When La2O2Se in P-3m1 (-1% biaxial strain in the (0001) plane) is calculated with DFT (PBE), the strain normal to the (0001) plane is 0.814 %.

When tetragonal Sr3Ga2O5Cl2 in I4/mmm is calculated with PBE+D3(BJ), the volume is 15 Å³ per atom. In the lab, Sr3Ga2O5Cl2 (P21) shows a volume of 18.25 Å³/atom (diffraction).

We ran SevenNet-l3i5+D3(BJ) (machine-learned potential) on trigonal Te in P3221 (+3.6% uniaxial strain along [0001]) (remark: doubtful: it relaxed to a cell whose proportions differ from the given one's by over 8%) and found that its volume is 31 Å³ per atom. When unstrained Te (P3121) is measured, the volume is 33.99 Å³/atom (diffraction).

We ran PET-MAD-S 1.6 (machine-learned potential) on tetragonal NaCuHfN2 in P-4m2 and found that its lowest optical phonon at the zone centre (negative if imaginary) is 76.72 cm⁻¹.

We ran DFT (PBEsol) on trigonal AlTaC2 in P3m1 and found that its density of states within about 0.2 eV of the Fermi level is 0.129 states/eV per atom.

When monoclinic Pt2Ni3Cu5 in C2/m (+1.5% uniaxial strain parallel to [100]) is calculated with EAM (force field), the volume is 12 Å³ per atom.

When CeMg in Pm-3m (+2.4% uniaxial strain along [001]) is calculated with DFT (PBEsol) (remark: without LO-TO splitting), the highest zone-center phonon is 226 cm⁻¹.

When AlGa5P6 in Cm is calculated with DFT (PBE), the volume is 21 Å³ per atom.

We ran SevenNet-0 (machine-learned potential) on tetragonal Fe2Co3Pt7Ni2 in P4mm and found that its elastic constant C44 is 73.84 GPa, its Poisson's ratio (Hill average) is 0.365, its longitudinal speed of sound in a polycrystal is 4.324 km/s, its transverse speed of sound in a polycrystal is 1.991 km/s and its elastic Debye temperature is 280.2 K.

When Y3InGa2N6 in P3m1 is calculated with DFT (PBEsol), the hole mass (harmonic mean over directions) is 0.655 m_e.

We ran revPBE on orthorhombic Cu6InSn in Pmm2 (remark: doubtful: it includes the strain energy of another functional's geometry) and found that its formation energy is 0.3 eV per atom.

We ran DFT (r2SCAN) on cubic ScInSn in F-43m (remark: doubtful: the cell is unstable against strain in DFT) and found that its elastic constant C11 is 29.70 GPa, its elastic constant C12 is 57.97 GPa and its elastic constant C44 is -31.31 GPa.